First-principles data

## (10-10) dhcp copper surface, t_film = 8.9 Å
MACE-MPA-0 (machine-learned potential) results
surface energy: 1.30 J/m2
experiment: Cu (Fm-3m): mean surface energy 1.78 J/m²

## (11-20) rhombohedral Al3In2Sb5 surface [R3m], t_film = 6.7 Å
GGA-PBEsol results
remark: doubtful: the gap is so narrow that the bands may be crossed or inverted
calculated band gap: 0.06 eV

## CrPb2O5 [C2/m], neutral Pb vacancy (3-fold site), 32-atom cell
HSEsol results
calculated widest gap near the Fermi level: 2.067 eV
calculated gap between filled and empty levels: 2.067 eV
experiment: CrPb2O5 (C2/m): band gap 2.2 eV (film, spectral photoconductivity)

## monoclinic CuTe2Cl [P21/c], ultrathin sheet, layer count 2
HSE results
calculated smallest direct gap: 1.523 eV

## hexagonal InCdSc6 [P-6m2], Zn_In center, substituted fraction x = 1/6
GGA-PBEsol results
substitution energy: 0.83 eV

## trigonal Sn3SeTe2 [P-3m1], As_Se center, substituted fraction x = 1/4
DFT-LDA results
substitution energy: 0.72 eV

## (010) orthorhombic AuCoSi2 surface [Pmn21], t_film = 16.4 Å
GGA-PBE results
surface energy: 1.15 J/m2

## (100) orthorhombic BiYbSb surface [Amm2], t_film = 11.4 Å
r²SCAN results
work function: 3.87 eV